First-principles data

cubic Fe2 Sn1 V1 (Fm-3m) by DFT (r2SCAN) (remark: not the ground state; doubtful) → K0 134 GPa
K2NiCl4 (P4/mmm) by PET-OMat-S+D3(BJ) (machine-learned potential) → K0 16 GPa
monoclinic Hf1 Mo1 N4 Nb2 (P2/m) by PET-OMat-S (machine-learned potential) → K0 290 GPa
trigonal C6 Hf1 Si3 V2 (P31m) by MACE-MPA-0 (machine-learned potential) → K0 190 GPa
PbCaO2 (P-6m2) by DFT-PBEsol → K0 102 GPa
orthorhombic Hg1 Mg1 Te3 Zn1 (C2221) by SevenNet-l3i5+D3(BJ) (machine-learned potential) → K0 41 GPa
zinc-blende CdSe (F-43m) by DFT-PBEsol → K0 53 GPa [experiment: CdSe (P63mc): bulk modulus 55 GPa]
trigonal cadmium tin nitride (CdSnN2) (P3m1) by SevenNet-l3i5 (machine-learned potential) → K0 110 GPa
wurtzite GaAs (P63mc) by GFN1-xTB (tight binding) → K0 54 GPa [experiment: GaAs (cubic, F-43m): bulk modulus 75 GPa]
tetragonal ordered Ba0.8Ca0.2O (I4/mmm) by rigid-ion Morse (force field) → K0 61 GPa
CdIn2HfO6 (P-6m2) by SevenNet-l3i5 (machine-learned potential) → K0 118 GPa
rhombohedral Cu2 Ni1 Pt1 (R3m) by MACE-MPA-0 (machine-learned potential) → K0 177 GPa
orthorhombic lithium orthosilicate (Li4SiO4) (Cmcm) by MACE-MPA-0 (machine-learned potential) → K0 88 GPa
monoclinic O8 Si2 Sn1 Ti1 (Pm) by MACE-MPA-0 (machine-learned potential) → K0 223 GPa
trigonal As1 Cu1 S2 (P3m1) by DFT-PBEsol → K0 90 GPa
cubic Al3 Cu1 (Pm-3m) by DFT (r2SCAN) → K0 106 GPa
WZ aluminum arsenide by PBE+D3 → K0 71 GPa [experiment: AlAs (zincblende, F-43m): bulk modulus 74.4 GPa]
Cd3Hg2S2Te3 (Cm) by Stillinger-Weber (force field) → K0 50 GPa
hexagonal cadmium telluride (CdTe) (P6422) by optB88-vdW (remark: doubtful: the cell's symmetry or starting geometry may have kept it from a lower structure) → K0 39 GPa [experiment: CdTe (4-coordinated): bulk modulus 42 GPa]
YAg (Pm-3m) by DFT (r2SCAN) → K0 72 GPa [experiment: bulk modulus 70.1 GPa (single crystal, from measured single-crystal elastic constants)]
RhCuAl4 (P4/mmm) by MACE-MPA-0 (machine-learned potential) → K0 111 GPa
orthorhombic Hf2 O6 Ti1 (Immm) by SevenNet-0 (machine-learned potential) → K0 233 GPa
orthorhombic Mg6 S3 Se1 Te2 (Pmm2) by MACE-MPA-0 (machine-learned potential) → K0 47 GPa
orthorhombic Ga1 N3 Sc2 (Immm) by PET-MAD-S 1.6 (machine-learned potential) → K0 208 GPa